First-principles data

ordered AlP$_{0.5}$Sb$_{0.5}$ (space group No. 160), +2.4% (0001) biaxial strain; PBEsol; calculated band gap: 0.29 eV
PbSn$_3$Se$_4$ (space group No. 65); LDA; calculated band gap: 0.00 eV
Zr₂SSeTe₂ (space group P3m1, no. 156), -0.8% uniaxial strain along [11-20]; LAK; calculated band gap: 0.00 eV
In2Ga3N5 (space group R3m); HSE06; calculated band gap: 1.29 eV [lab value: In2Ga3N5 (alloy, P63mc): band gap 2.05 eV (film, optical transmission)]
ZrGeO$_4$ (space group No. 65); r2SCANh; calculated band gap: 2.90 eV
PbSi$_3$CGe$_3$ (space group No. 25); HSE06 (remark: doubtful); calculated band gap: 0.48 eV
ZnGa2GeO6 (space group P-3m1); rVV10; calculated band gap: 0.00 eV
Pd$_3$Cu$_2$Ge (space group No. 65), -3% axial strain in the [010] direction; SOGGA; calculated band gap: 0.00 eV
CuGa3Sb2Te2 (space group P-4m2), on the lattice of CuGa3As2Te2; WC; calculated band gap: 0.33 eV
monoclinic SrBaN₆Cl₂ (space group Pm); LAK; calculated band gap: 4.54 eV
FeCo (space group No. 38); HISS (remark: doubtful: it relaxed to a cell whose proportions differ from the given one's by over 8%); calculated band gap: 0.00 eV [lab value: FeCo (phase not stated): band gap 0 eV (metallic, no gap)]
CaLaPtCu (space group Amm2); MS-B86bl; calculated band gap: 0.00 eV
Cu$_4$Ni$_2$Sn$_3$Sb$_3$ (space group No. 155), +1% (11$\bar{2}$0) biaxial strain; LDA; calculated band gap: 0.00 eV
Sr$_4$Ir$_4$CdInSi$_2$ (space group No. 107); HSE06; calculated band gap: 0.00 eV
V$_4$CN (space group No. 12); HSE06; calculated band gap: 0.00 eV
NbPt2S2Se4 (space group P3m1); optB88-vdW; calculated band gap: 0.00 eV